compound	space group	case	functional	remark	result	observed
2H-CrSe2	-	biaxial ε∥ = +2%, (0001) plane	DFT (LDA)	-	energy relative to the unstrained cell 9.672 meV/atom; mean in-plane stress, positive in tension 4.233 GPa	-
Mg3InAlO6	R3m	at a pressure of 10 GPa	DFT-PBEsol	-	hole mass (harmonic mean over directions) 3.764 m_e	-
HfNbTi2Si4	Pmmm	at a pressure of 2 GPa	DFT-r2SCAN	-	volume 15.3 Å³ per atom	-
RbLuAsI	R3m	at a pressure of 1 GPa	DFT-PBEsol	-	change in volume -3.166 %	-
Pb3Cd2Se5	C2/m	biaxial ε∥ = -2%, (001) plane	HSE06@PBE	-	theoretical band gap 0.83 eV	-
wurtzite H4NF	-	-	r2SCAN+D4	doubtful	hole mass (harmonic mean over directions) 7.050 m_e	-
wurtzite GaP	P63mc	-	DFT-PBEsol	without LO-TO splitting	top optical phonon 366 cm⁻¹	GaP (F-43m): highest zone-centre phonon = 364.8 cm⁻¹ (far-infrared ellipsometry)
WRe3O12	Pmm2	-	rev-vdW-DF2	-	energy of formation -1.70 eV per atom	-
Al	Fm-3m	-	DFT-PBEsol	-	density of states within about 0.2 eV of the Fermi level 0.391 states/eV per atom; mean Fermi velocity 14.98 10⁵ m/s; shear modulus (Hill average) 34.35 GPa; Young's modulus (Hill average) 90.57 GPa; elastic constant C11 121.6 GPa; elastic constant C12 63.74 GPa	shear modulus = 26.1 GPa, Young's modulus = 68 GPa (bonding wire), C11 = 108 GPa (fcc, single crystal, 298 K), C12 = 61.3 GPa (fcc)
In2Al2AsSb3	Pmm2	+1.6% biaxial strain in the (100) plane	DFT-PBE	without LO-TO splitting	top optical phonon 312 cm⁻¹	-
Ge3C	P-4m2	-	DFT (LDA)	-	elastic Debye temperature 446.1 K	-
CuAu-ordered InGaSb2	P-4m2	-	DFT (LDA)	-	volume 30.7 Å³ per atom	-